Experimentally, CaCu2Si2 (I4/mmm) has a volume of 16.32 Å³/atom (diffraction). At the r2SCAN+rVV10 level, CaCu2Si2 (space group I4/mmm) shows a volume of 15.9 Å³/atom.
At the Meep, on r2SCAN+U with the gap of HSE06 level, La3WO7 (space group P2_1/m) shows a WGP extinction ratio at 365 nm of 0.7 dB and a WGP transmission T (λ = 365 nm) of 95 %.
At the phonons at Γ and the response to a field (r2SCAN) level, Se2S (space group P21/c) (temperature: 900, bands: hse06, carriers: electrons, doping: 19) shows a zero-frequency dielectric constant ε(0) given to AMSET of 6.2 and an effective polar phonon energy of 13 meV.
At the DFT-r2SCAN level, Cs2KCuSiTe4 (space group P2_12_12_1) shows a formation energy of -0.79 eV per atom.
According to DFT-r2SCAN, Mg4O (space group R-3m) has a B0 of 58 GPa.
According to DFT-r2SCAN, Mg2B2O5 (space group P2_1/c) has an electronic part of the relative permittivity (εel) of 2.69, a wavenumber of the softest optical phonon of 103 cm⁻¹, a maximum zone-center phonon frequency with LO-TO splitting of 1571 cm⁻¹ and an inverse effective dielectric constant (1/ε∞ − 1/ε_0) of 0.223.
At the DFT-r2SCAN level, YZr4C4O (space group I4/m) shows a volume of 13.4 Å³/atom.
According to Boltzmann equation in r2SCAN, IrPTe (space group Pbca) has a relative coherence contribution to the lattice thermal conductivity at 300 K (BTE, r2SCAN) of 0.48 %, a max-to-min anisotropy ratio of the phonon thermal conductivity at 300 K from r²SCAN BTE calculations of 1.74, a minimum over directions of the lattice thermal conductivity κl at 300 K from r2SCAN Boltzmann transport of 17.05 W/mK, a mode-averaged phonon linewidth normalized by frequency at 300 K with the r2SCAN meta-GGA of 0.2 % and an average κL at 300 K (BTE, r2SCAN) of 24.75 W/mK.
At the DFT-r2SCAN level, the Sc3Hf2TaB12 (10-11) surface (space group P6/mmm) shows a surface energy γ of 3.26 J/m2.
At the DFT-r2SCAN level, Mg2Fe3GeSi2N8 (space group P1) shows a volume of 11.0 Å³/atom.
At the r2SCAN+rVV10 level, the Ag2WSe4 (0 0 1) surface (space group I-42m) shows a surface energy γ of 0.17 J/m2.
At the DFT-r2SCAN level, orthorhombic Ruddlesden–Popper La4Ni3O10 (space group Cmce) shows a formation energy of -2.69 eV per atom.
According to DFT-r2SCAN, Hf3NbB2BiS (space group P3m1) has a G-modulus of 81 GPa and an elastic modulus of 202 GPa.
According to r2SCAN+rVV10, Sn2TeBr2 (space group R-3m) has a volume of 33.1 Å³/atom.
At the r2SCAN+U level, Ac2Cu2O5 (space group Pbam) shows a B0 of 137 GPa.
At the r2SCAN+rVV10 level, In5As3S3 (space group Pmm2) shows a magnetization M of 0.00 μB/atom.
According to TASK, Hf2ZrN4 (space group Cmcm) has a theoretical difference between the minimum direct gap and the fundamental gap with the TASK functional of 0.25 eV.
At the HSE06+D3 level, YIrSeS2 (space group Pnma) shows a magnetization M of 0.00 μB/atom.
At the DFT-r2SCAN level, Tb8P2Se7 (space group P-31m) shows a smallest principal plasma frequency ħω_p of 2.24 eV, an intermediate-to-maximum principal plasma frequency ratio of 1, a flat-surface absorptance averaged over the solar spectrum of 55 %, a visible light transmittance of a film 200 nm thick of 21 %, a plasmonic quality factor −ε1/ε2 at 555 nm of 0.00 and a reflectance R at λ = 555 nm of 10 %.
According to DFT-HSE06, Cs4Cu2Cd5S8 (space group C2) has a theoretical Eg^dir of 2.39 eV.
According to anisotropic Eliashberg theory in r2SCAN, Ti5C4O (space group I4/m) (spin-orbit: if heavy) has a r2SCAN superconducting critical temperature from the anisotropic Eliashberg equations with any spin–orbit coupling (SOC) correction applied of 0.3 K.
According to r2SCAN+rVV10, the Sn2Se3 (0 0 1) surface (space group Pnma) has an ionization energy of 5.25 eV.
At the phonons at Γ and the response to a field (r2SCAN+rVV10) level, Sc3Au3Sb4 (space group I-43d) (temperature: 600, bands: hse06, carriers: holes, doping: 19) shows a zero-frequency dielectric constant ε(0) given to AMSET of 38.7 and an effective polar phonon energy of 18 meV.
Experiment gives VO2 (P21/c) a formation enthalpy of -344 kcal/mol for V2O4 (298 K). At the r2SCAN+U level, VO2(M1) shows a formation energy of -2.46 eV per atom.